Calculated properties

At the DFT-PBE level, Nb4AsP3 [C2] (-2.4% uniaxial strain along [010]) shows a d_max from P to its first coordination shell of 2.579 Å and a mean ε_trans of 0.621 %.
At the DFT-r2SCAN level, WMoTe4 (tungsten molybdenum telluride) [P-6m2, no. 187] shows a theoretical Eg of 0.8 eV.
At the DFT-PBE level, ZnTe (zinc telluride) (biaxially strained by +1.5% in the (001) plane, cell otherwise fixed) (remark: doubtful) shows a static dielectric constant κ of 13. Experimentally, unstrained ZnTe (sphalerite, F-43m) has a static permittivity of 9.67.
At the DFT-PBEsol level, BaSrPb2O6 [P4/mmm] shows a volume per atom of 15 A^3/atom.
At the DFT-r2SCAN level, MgRuSn4 intermetallic [I4/mcm, no. 140] (-1.2% (001) biaxial strain) shows a theoretical Eg of 0.0 eV.
According to DFT-PBE, Zr3Ti2O10 [I4/mmm] (at 1.5 GPa) (remark: doubtful) has a hole effective mass mh* harmonically averaged over directions of 0.651 m_e.
At the PET-OMat-S (machine-learned potential) level, TaPtAl2 intermetallic [I4/mmm, no. 139] shows a formation energy from the elements of -0.3 eV per atom.
At the rev-vdW-DF2 level, Mn2AsP2 [P63/mmc] shows a volume per atom of 13 A^3/atom.
According to MACE-MPA-0 (machine-learned potential), RuCo2PtSi8 (ruthenium cobalt platinum silicide) [P4/mmm, no. 123] has a formation energy from the elements of -0.4 eV per atom.
At the SCAN level, BaSrTi2O6 [Cm] (+1.8% shear strain between [100] and [010]) shows a theoretical direct band gap of 3.009 eV. Experimentally, BaSrTi2O6 (alloy, Pm-3m) has a smallest direct gap of 3.96 eV (film, optical transmittance).
At the PET-OMAD-S (machine-learned potential) level, AlInN2 [P2/m] (P2/m order with 56% unlike pairs) shows a formation energy from the elements of -0.5 eV per atom.
According to PBE+D3(BJ), InGa3Se4 (indium gallium selenide) [P3m1, no. 156] has a CBM effective mass of 0.09 m_e.
According to DFT-PBE, PbGe3Si2N8 [Pm, no. 6] (uniaxial strain ∥ [010]: -3.6%) (remark: doubtful) has a hole effective mass mh* harmonically averaged over directions of 1.553 m_e and a strain energy per atom of 18.76 meV per atom.
According to DFT-PBE, Y11Fe4In9 intermetallic [Cmmm, no. 65] has a magnetic moment of 0.2 Bohr magnetons per atom.
According to vdW-DF-C09, In2AuSb3 (indium gold antimonide) [P-3m1, no. 164] (remark: doubtful: it includes the strain energy of another functional's geometry) has a formation energy from the elements of 0.0 eV per atom.
According to PBE0@PBE, SnGeSi2O8 [Immm, no. 71] (uniaxial strain ∥ [100]: +2%, transverse dimensions constant) has a theoretical Eg of 4.9 eV.